formula & space group & system & theory & remark & result & experiment \\
\hline
bcc iron & Im$\bar{3}$m & - & optB86b-vdW & - & bulk modulus B 204 GPa & bulk modulus = 160 GPa (approximate) \\
ZrSnSSe$_{3}$ & - & freestanding sheet, +2.4% uniaxial strain along a shortest lattice vector & rSCAN & doubtful & E$_{vac}$ − E$_{F}$ 6.32 eV & - \\
TaNiAl$_{2}$ & I$\bar{4}$m2 & -4.5% uniaxial strain along [001], other dimensions held & optB86b-vdW & - & near-Fermi-level density of states (DOS, window half-width ≈ 0.2 eV) 0.738 states/eV per atom; Fermi-surface average of v$_{F}$ 3.177 10⁵ m/s; strain energy 20.70 meV/atom; σ$_{uniaxial}$ (tensile > 0) -10.15 GPa & - \\
PtPdGeSi & Pm & - & PBE & - & near-Fermi-level density of states (DOS, window half-width ≈ 0.2 eV) 0.304 states/eV per atom & - \\
2H-WSe2 & P63/mmc & +3.6% biaxial strain in the (0001) plane, other dimensions held & GFN1-xTB (tight binding) & without LO-TO splitting & ω$_{max}$(Γ) 295 cm⁻¹ & unstrained WSe2 (P63/mmc): highest zone-centre phonon = 310 cm⁻¹ (resonant Raman scattering) \\
Pb$_{8}$S$_{2}$Se$_{5}$Te & Pm & - & HSE06@PBE & - & calculated E$_{g}$ (direct) 0.569 eV & - \\
MgCuO2 & P3m1 & P3m1 ordering, 38% unlike pairs & MACE-MPA-0 (machine-learned potential) & - & energy relative to the P3m1 ordering with 25% unlike pairs -34.06 meV/atom & - \\
YRh2 & Fd-3m & -2.25% biaxial strain in the (001) plane & LDA & doubtful: the k-mesh, or the interpolation on it, may be too coarse & near-Fermi-level density of states (DOS, window half-width ≈ 0.2 eV) 0.553 states/eV per atom & - \\
Zn$_{5}$S$_{3}$Se$_{2}$ & R3m & - & MACE-MPA-0 (machine-learned potential) & - & average volume per atom 21.6 Å^3/atom & - \\
TaCrAlC & P-3m1 & at 20 GPa & r²SCAN & - & lattice constant a 2.900 Å; c-axis length 12.83 Å; D$_{calc}$ 9.664 g/cm3; mean nearest-neighbour distance 2.163 Å; minimum distance from Ta to its nearest neighbors 2.119 Å; longest Ta–X distance (X = first-shell neighbor) 2.119 Å & - \\
Co$_{5}$Ge$_{2}$Si$_{3}$ & P4/mmm & - & r²SCAN & doubtful & enthalpy of formation -0.16 eV atom⁻¹ & - \\
Ta$_{4}$Nb$_{2}$N$_{3}$ & Cm & +1% biaxial strain in the (001) plane & PBEsol & - & calculated band gap 0.00 eV & - \\
BiIn$_{3}$Se$_{2}$Te$_{4}$ & - & freestanding sheet & r²SCAN & doubtful & EA 4.98 eV & - \\
lithium hexafluorophosphate (LiPF$_{6}$) & R$\bar{3}$ & +3% biaxial strain in the (0001) plane, other dimensions held & HSE06@PBE & - & calculated E$_{g}$ (direct) 9.871 eV & - \\
Ga6Te3SeS2 & - & sheet & HSE06@PBE & - & calculated E$_{g}$ (direct) 2.067 eV & - \\
hexagonal lithium antimonide & P6$_{3}$/mmc & - & PET-MAD-S 1.6 (machine-learned potential) & - & softest optical mode frequency at q = 0 (negative if unstable) 57.40 cm⁻¹ & - \\